Computed values

At the PET-OMat-S+D3(BJ) (machine-learned potential) level, tetragonal K2 Se4 Tl1 V1 (I-42m) shows a cell volume per atom of 29.3 Å³/atom.
According to GGA-PBEsol, monoclinic Br5 Li3 Tl2 (C2/m) has a calculated E_gap of 2.96 eV.
At the HSE06 level, Hf3Si3N8 (R-3m) (remark: doubtful: two programs disagree under PBEsol) shows a cell length c of 15.04 Å.
At the HISS level, Ag6SbAsO8 (P23) (remark: doubtful) shows a calculated E_gap of 1.88 eV.
At the r²SCAN level, rhombohedral B2 Ba1 O6 Si1 (R-3) (remark: without LO-TO splitting) shows a top zone-centre optical mode of 1251 cm⁻¹.
According to SevenNet-l3i5 (machine-learned potential), tetragonal Bi1 F4 Na1 (I41/amd) (on the lattice of AgBiF4) has a minimum optical phonon frequency ω_min at the Γ point (imaginary modes negative) of -56.63 cm⁻¹.
Measurements on unstrained Mo (Im-3m) find a volume of 15.58 Å³/atom (diffraction). According to r2SCAN+D3(BJ), Mo (Im-3m) (+1.6% biaxial strain in the (110) plane) has a cell volume per atom of 15.7 Å³/atom.
According to HSE06, MgLaScCd (F-43m) (remark: without LO-TO splitting) has a top zone-centre optical mode of 211 cm⁻¹.
At the r²SCAN level, Ca6Mg2CuAg3 (I4mm) shows a mass per unit volume of 3.512 g/cm^3, a ⟨dNN⟩ of 3.203 Å, a length of lattice vector a of 5.150 Å, a cell length c of 24.11 Å, a mean bond length at the Ag site for 8-fold coordination of 3.169 Å and a mean bond length at the Cu site for 8-fold coordination of 3.141 Å.
According to r²SCAN, Mg6CdO7 (I4/mmm) has a CBM effective mass of 0.46 m0.
At the HISS level, hexagonal Al3 Hf2 Nb2 (P6/mmm) shows a DOS near EF (about ±0.2 eV) of 0.440 states/eV per atom.
At the WC level, La2InS4Cl (C2/m) shows a ΔEf of -1.78 eV/atom.
According to r²SCAN, orthorhombic Al4 As1 N1 P2 (Pmm2) (+1% uniaxial strain along [001], other dimensions held) (remark: doubtful) has a static dielectric constant of 11.4.
At the vdW-DF2 level, tetragonal Ag2 Cs1 Rb1 S2 (P4mm) shows a CBM effective mass of 0.19 m0.
According to HSE06, orthorhombic Au1 Ta1 (Cmme) has a minimum optical phonon frequency ω_min at the Γ point (imaginary modes negative) of 44.50 cm⁻¹.
At the GGA-PBEsol level, tetragonal Pt2 Sn1 Sr1 Ti1 (I-4m2) shows a ΔEf of -0.77 eV/atom.
At the SevenNet-l3i5 (machine-learned potential) level, rhombohedral Cu3 Ge1 Sr2 (R-3m) shows an isotropic shear modulus μ (Hill approximation) of 19.63 GPa, an isotropic Young's modulus in the Voigt–Reuss–Hill (VRH) scheme of 52.00 GPa, a second-order elastic constant C11 of 86.22 GPa, a second-order elastic constant C12 of 36.40 GPa, a second-order elastic constant C13 of 35.16 GPa and a second-order elastic constant C33 of 64.16 GPa.
At the PBEsol+D3 level, rhombohedral Ag3 Br6 Lu1 (R3) shows a calculated lowest direct band-gap energy E_dir of 2.146 eV.
According to PET-MAD-S 1.6 (machine-learned potential), tetragonal Br2 Cl1 In2 Na1 (I4/mmm) has a minimum optical phonon frequency ω_min at the Γ point (imaginary modes negative) of -68.30 cm⁻¹.
At the r²SCAN level, tetragonal Au1 Ga6 La1 (P4/mmm) (at 15 GPa) shows a length of lattice vector a of 4.309 Å, a cell length c of 7.437 Å, a mass per unit volume of 9.071 g/cm^3, a ⟨dNN⟩ of 2.536 Å, a shortest La nearest-neighbour distance of 3.212 Å and a maximum distance from La to its first-shell neighbors of 3.260 Å.
At the sX-LDA level, stannite Ag2CdSnS4 shows a calculated E_gap of 1.12 eV.
At the PET-OMat-S (machine-learned potential) level, hexagonal Cl3 Pu1 (P63/m) (+1.5% biaxial strain in the (0001) plane) shows an E_strained − E_unstrained of 1.379 meV/atom and a ⟨σ∥⟩ (tension positive) of 0.555 GPa.
At the r²SCAN level, rhombohedral Al3 Mg2 Rh1 (R-3m) shows a DOS near EF (about ±0.2 eV) of 0.305 states/eV per atom, a Drude ħω_p (rms average over x, y and z) of 5.044 eV, an intraband plasma frequency ωp (E ∥ ab) of 5.033 eV, a c-axis Drude plasma frequency of 5.064 eV, a direction-averaged ρλ of 15.12 10⁻¹⁶ Ω m² and a (ρλ)_ab of 15.07 10⁻¹⁶ Ω m².
At the GGA-PBEsol level, monoclinic Cd4 Mg1 S2 Se3 (C2) shows a cell volume per atom of 26.2 Å³/atom.
According to HSE06, FeAl (Imma) (at 6 GPa) (remark: doubtful: the cells may differ in a second way, such as a distortion that only some of them made, so their differences needn't come from the stated change; without LO-TO splitting) has a top zone-centre optical mode of 366 cm⁻¹.
At the HSE06 level, orthorhombic C1 N3 Ta1 Zr3 (Pmm2) shows a cell volume per atom of 11.7 Å³/atom.
According to r²SCAN, cubic Co1 Ni1 Sn1 Zn1 (F-43m) (remark: doubtful) has a cell volume per atom of 13.6 Å³/atom.
At the rVV10 level, trigonal Hf1 Se2 Te2 Zr1 (P-3m1) (remark: without LO-TO splitting) shows a top zone-centre optical mode of 232 cm⁻¹.
According to GGA-PBEsol, B1 InSe (+2% uniaxial strain along [001]) has a DOS near EF (about ±0.2 eV) of 0.453 states/eV per atom, an avg. Fermi velocity vF of 9.045 10⁵ m/s, an E_strained − E_unstrained of 1.681 meV/atom and a tension-positive uniaxial stress of 0.778 GPa.
At the LDA (VWN) level, trigonal Al2 As1 B2 P3 (P3m1) shows a hole effective mass (harmonic mean over directions) of 0.354 m0.
According to LDA, rhombohedral Se1 Te2 (R3m) (-3% biaxial strain in the (0001) plane) has a calculated E_gap of 0.42 eV.
At the MACE-MPA-0+D3(BJ) (machine-learned potential) level, trigonal S10 Sn3 Ti2 (P-3m1) (remark: without LO-TO splitting) shows a top zone-centre optical mode of 365 cm⁻¹.